First-principles data

Calculations on the (001) surface of CuZn2InSe4 in I-42m with the study of adsorption in HSE06 (starting from r²SCAN's structures) yield a CO adsorption energy (HSE06) of -0.08 eV.
With LDA, we obtain for Ac4GeTe3 in #65 a net magnetic moment μ of 0.00 μB/atom.
Calculations on a (001) slab of AgMoO2(AsO4) in #62 with r²SCAN yield an ionisation energy of 7.52 eV.
With the study of doping limits (r²SCAN, against HSE06's band edges), we obtain for hexagonal antiperovskite Ba3SbN an n-type doping limit below the conduction band minimum of -0.297 eV and a lowest Fermi level attainable by p-type doping, referenced to the VBM of 0.28 eV.
With r²SCAN+rVV10, we obtain for N3SO2F in #9 a shear modulus of 8 GPa and an elastic modulus of 20 GPa.
Calculations on CrOCl in #59 with the RPA on parting layers (on PBEsol's orbitals, with r²SCAN+rVV10's spacing and relaxation) yield an E_exf (RPA) of 12.1 meV/Å².
Calculations on Al3AsTe3 in #8 with HSE06 yield a theoretical Eg (direct) of 1.31 eV.
Calculations on the (01-12) surface of In3GeO6 in R-3 with r²SCAN yield a γ_surf of 0.69 J/m^2.
With HSE06, we obtain for CaYBiSe4 in #10 a theoretical E_gap of 1.73 eV.
With band alignment in G0W0 (on r²SCAN's bands), we obtain for a (01-12) slab of Y2(CN2)3 in #167 a G0W0 ionization potential of the most stable surface of 7.92 eV and an E_vac − E_CBM (G0W0, most stable face) of 1.58 eV.
With r²SCAN, we obtain for the (110) surface of MgAu2 in I4/mmm a r²SCAN adsorption energy of H of 0.134 eV, an adsorption energy of CO calculated with the r²SCAN functional of -0.39 eV and a difference in adsorption energy (H minus CO) at the r2SCAN level of 0.52 eV.
Calculations on NOClF4 in #108 with r²SCAN+rVV10 yield a formation energy per atom of -0.68 eV atom⁻¹.
With HSE06, we obtain for Cu3Ta7O19 in #176 a theoretical Eg (direct) of 2.63 eV and a theoretical E_gap with SO coupling of 2.43 eV.
With r²SCAN+rVV10, we obtain for KBi2CuS4 in #36 a theoretical E_gap of 0.83 eV.
Calculations on the (100) surface of TiAs2 in Pnnm with r²SCAN yield a WF of 4.45 eV.
With the study of a molecule's splitting in DFT (r²SCAN, on a path from the gas that only a learned potential relaxed), we obtain for a (110) slab of Y3Ni6Al2 in #229 (remark: on the YNiAl side of (110)) a kinetic barrier to dissociative adsorption of H2 gas with the r2SCAN meta-GGA of 0 eV.
Calculations on a (10-11) slab of Nd2Zn15Ge2 in #166 (slab: large) with RPBE (remark: relaxed again to a volume 8% larger than its try's) yield a ΔE_S (RPBE) of -1.66 eV.
With r²SCAN, we obtain for a (301) slab of Li2SrSnTe4 in #121 (remark: perhaps lowered by a distortion) a γ_surf of 0.37 J/m^2.
Calculations on the (20-21) surface of GaZr3N2 in P63/mmc with r²SCAN yield a γ_surf of 1.73 J/m^2.
With HSE06, we obtain for FeIrO4 in #109 a net magnetic moment μ of 0.00 μB/atom.
With revTPSS, we obtain for NbW5 in Cmmm a density ρ of 17.57 g/cm^3 and a DOS at EF of 0.39 per eV per atom.
With evGW0, we obtain for SrTiN2 in #129 a theoretical E_gap of 2.32 eV. Experiment gives SrTiN2 (P4/nmm) a band gap of 1.63 eV (polycrystal, optical absorption edge).
Calculations on AlTi2O5 in #63 with HSE06 yield a theoretical Eg (direct) of 0.54 eV.
With r²SCAN, harmonic, we obtain for Ta2V3Si3 in #108 a softest optical mode frequency at the Γ point (r2SCAN, negative for an unstable mode) of 120 1/cm, a max. phonon frequency at q = 0 (r2SCAN, without NAC) of 519 1/cm, a min. cell-doubling phonon freq. (r2SCAN, imaginary as negative) of 91 1/cm, a most negative vibrational frequency with the r2SCAN meta-GGA (0 if all frequencies are real) of 0 1/cm, a maximum phonon wavenumber at the r2SCAN level of 521 1/cm and a mean phonon wavenumber at the r²SCAN level of 271 1/cm.
Calculations on a (100) slab of fresnoite-type Rb2V3O8 with r²SCAN+U yield a CO adsorption energy (ΔE_ads) at a cationic metal or metalloid center of -0.19 eV.
With r²SCAN, we obtain for KZnPO4 in P21 a density ρ of 3.30 g/cm^3, a signed distance to the hull of all other phases (positive above) of -37 meV atom⁻¹ and an atomisation energy per atom of 4.74 eV atom⁻¹.
Calculations on Pt11TiS24 in #148 with HSE06 yield a theoretical E_gap of 1.02 eV.
With band alignment in G0W0 (on r²SCAN's bands), we obtain for a (010) slab of Na2W2O7 in #36 an E_vac − E_VBM at the G0W0 level of 7.73 eV and an E_vac − E_CBM (G0W0, most stable face) of 3.75 eV.
Calculations on Fe8Ni in #148 with r²SCAN yield a net magnetic moment μ of 2.48 μB/atom.
Calculations on a (001) slab of ZrMoN in #129 (sites: 1) with RPA, on RPBE's structures yield an E_ads(O) from the RPA of 0.69 eV.
With r²SCAN, we obtain for TaPt2Cu in #59 a density ρ of 17.80 g/cm^3, a signed distance to the hull of all other phases (positive above) of -30 meV atom⁻¹, an atomisation energy per atom of 6.45 eV atom⁻¹ and a DOS at EF of 0.36 per eV per atom.
With r²SCAN, we obtain for Lu8Y7FeO16(O2)8 in #8 (remark: the magnetic order is undecided) a maximum local moment m_max of 3.89 Bohr magnetons, a μ0M of 0.10 T and an energy gain of the FM state over the most stable alternative spin configuration of 0.0 meV per magnetic atom.